DFT (r2SCAN) run on Li4Ni3Ti2O9 [C2/m, #12] finished: theoretical density = 4.71 g/cm^3, E_compound − E_competing phases = 21 meV/atom, cohesive energy E_c = 5.35 eV/atom
r2SCANh run on CdGa26P26S [R3m, #160] finished: ΔH_f = -0.54 eV/atom
DFT (r2SCAN) run on LiN [Pnma, #62] finished: net magnetic moment μ = 0.00 μ_B/atom
r2SCAN+rVV10 run on YCu2ScTe4 [P2/m] finished: mean atomic volume = 26.8 A^3/atom
r2SCAN+U run on Y2NiGeO6 [P21/c, #14] finished: compression modulus = 193 GPa
DFT (r2SCAN) run on Co2Ti10CN4I3 [P-4m2, #115] finished: calculated band gap E_g = 0.00 eV
DFT (r2SCAN) run on Al9PbBi2Sb7Te [R3m] finished: calculated minimum direct band gap = 0.96 eV
r2SCAN+U run on copper(I) orthovanadate [Cm, #8] finished: mean atomic volume = 11.5 A^3/atom
DFT (r2SCAN) run on Sc3Zr2N5 [I4/mmm, #139], spin-orbit: if heavy finished: lowest principal value of ρ_e-ph at room temperature from r2SCAN with any correction for spin-orbit interaction = 11.40 μΩ·cm, resistivity anisotropy ρ_max/ρ_min (r2SCAN, with any spin-orbit correction) = 1.21, resistivity due to phonon scattering at 77 K, calculated with Ziman's formula = 0.58 μΩ·cm, phonon-limited TCR at room temperature (r2SCAN, including any SOC correction) = 0.493 % per K, Drude relaxation time at room temperature (r2SCAN, with any spin-orbit correction) = 12.4 fs, r2SCAN plasma energy including any spin-orbit correction = 5.71 eV
DFT (r2SCAN) run on IrSi2 [Fm-3m, #225] finished: shear modulus of elasticity = 28.4 GPa, E = 81.5 GPa
HSE06, of the electrons alone, at long wavelengths run on AgPa3N4S2 [R3m, #160] finished: refractive index anisotropy (Δn) = 0.025, optical index n = 2.839
Meep, on r2SCAN run on Ti2Sn8O5 [P21, #4], gap: HSE06, wavelength: 365, period: 100, width: 30, height: 150 finished: polarization extinction ratio (PER) of the wire grid at 365 nm = 38.4 dB, wire-grid polarizer transmittance at 365 nm = 63 %
r2SCANh run on AgCu5O3 [P-3m1, #164] finished: mean atomic volume = 13.7 A^3/atom
GW (G0W0 from r2SCAN) run on MgSnN2 [R-3m], start: r²SCAN finished: calculated band gap E_g = 3.38 eV [experimental value: MgSnN2 (alloy, Fm-3m): band gap = 2.3 eV]
r2SCAN+U run on Magnéli phase Ti6O11 [P-1] finished: calculated minimum direct band gap = 0.63 eV
DD-r2SCANH with spin-orbit coupling run on RbNaMgCl4 [Pnma, #62] finished: smallest vertical gap relative to the band gap E_g, both from DD-r2SCANH = 0.02 eV
DFT (r2SCAN) run on CoO2 [Pbcn] finished: net magnetic moment μ = 0.33 μ_B/atom
DFT (PBEsol) run on Hf3BeB5 [P-62m], (30-32) surface finished: surface energy per unit area = 3.51 J/m^2
HSEsol run on orthorhombic indium(II) sulfide finished: calculated minimum direct band gap = 2.48 eV, calculated E_g (with SOC) = 2.04 eV, theoretical density = 5.18 g/cm^3, E_compound − E_competing phases = -42 meV/atom [experimental value: smallest direct gap = 2.44 eV (single crystal, 300 K, optical measurements), band gap = 2.07 eV (β, orthorhombic, indirect), density = 5.2 g/cm³ (orthorhombic, 298 K)]
derived from HSE06, and from the Bethe-Salpeter equation (on r2SCAN's bands, from G0W0's gap), with any spin-orbit correction run on Ge(TeO3)2 [P21/c, #14] finished: lowest bright exciton energy (incl. any SOC shift) = 5.25 eV
DFT (r2SCAN) run on Sr2CeHfO6 [P21/c, #14] finished: mean atomic volume = 14.8 A^3/atom
hybrid DFT (HSE06) run on rock-salt cadmium(II) oxide finished: mean atomic volume = 13.0 A^3/atom [experimental value: volume = 12.95 Å³/atom (diffraction)]
r2SCAN+rVV10 run on K2Cu3Se3 [C2/m] finished: lowest plasma energy E_p over electric-field directions = 0.33 eV, plasma frequency anisotropy ω_p,mid/ω_p,max along the principal axes = 0.33, planar-surface α_s = 76 %, visible light transmittance of a film 10 nm thick = 81 %, localised surface plasmon Q factor (−ε_1/ε_2) for 633 nm light = 0.00, reflectivity at 633 nm = 16 %
r2SCAN+rVV10 run on gamma-molybdenum(IV) telluride finished: mean atomic volume = 26.1 A^3/atom [experimental value: MoTe2 (P63/mmc): volume = 24.96 Å³/atom (diffraction)]